According to DFT (PBEsol), ZrTa2 in I4/mmm has a density of electronic states g(E) within roughly 0.2 eV on either side of the Fermi level of 1.303 states/eV per atom. According to SevenNet-0 (machine-learned potential), GeO₆Si₂ in C222 (ε_biax = +2% in the (100) plane, all other strains zero) has a strain energy of 9.227 meV/atom and an average in-plane stress (tensile positive) of 4.824 GPa. At the DFT (r2SCAN) level, lutetium monoselenide in F4̄3m (remark: doubtful: it includes the strain energy of another functional's geometry) shows an enthalpy of formation of -1.45 eV/atom. At the DFT (PBE) level, ordered AgSn₀.₅Si₀.₅ in Pmn2₁ (remark: doubtful: it includes the strain energy of another functional's geometry) shows an enthalpy of formation of 0.21 eV/atom. At the LAK level, InScZnO4 in R3m shows a calculated E_g (direct) of 2.396 eV. At the DFT (LDA) level, VPd3 in Pm-3m (remark: doubtful: it includes the strain energy of another functional's geometry) shows an enthalpy of formation of -0.25 eV/atom. According to r2SCAN+D3(BJ)-ATM, InS in P63/mmc (remark: without LO-TO splitting) has a highest phonon wavenumber at q = 0 (without LO–TO splitting) of 295 cm-1. Experiment gives InS (Pnnm) a highest zone-centre phonon of 317.6 cm⁻¹ (single crystal, 300 K, Raman scattering). According to r2SCAN+rVV10, ditantalum pentoxide in Pmm2 (-1% isotropic strain within the (001) plane) has an electron effective mass m* of 0.59 m_0. At the PBE0@PBE level, GeN₈Si₃SnZr in R3m (uniaxial strain ∥ [0001]: -1.2%) shows a calculated E_g of 2.98 eV. According to DFT (PBE), Y2CoGa8 in P4/mmm (+1% uniaxial strain along [001]) has an average volume per atom of 18.4 Å³ per atom. At the DFT (PBEsol) level, Al₄Cu in Ccce shows an average volume per atom of 16.6 Å³ per atom. According to HSE06@PBE, In2AlPAs2 in Imm2 (+4.5% shear strain between [010] and [001]) has a calculated E_g of 1.21 eV. At the DFT (PBE) level, alpha-quartz SiO2 in P3221 (-0.5% biaxial strain in the (0001) plane) shows an average volume per atom of 13.3 Å³ per atom. Experiment gives unstrained SiO2 (P3121) a volume of 12.56 Å³/atom (diffraction). According to DFT (LDA), cassiterite (tin(IV) oxide) (ε_biax = +3% in the (001) plane, all other strains zero) has a ⟨d_NN⟩ of 2.079 Å, a distance from oxygen to the closest atom in its first coordination shell of 2.079 Å and a longest O bond length in the first coordination shell of 2.117 Å. According to DFT (PBEsol), BiLaO₆Ti₂ in Cm has an average volume per atom of 12.1 Å³ per atom. At the DFT (LDA) level, F₆Rb₂Th in P6̄2m shows an average volume per atom of 16.1 Å³ per atom. Experimentally, F6Rb2Th (P-62m) has a volume of 17.29 Å³/atom (diffraction).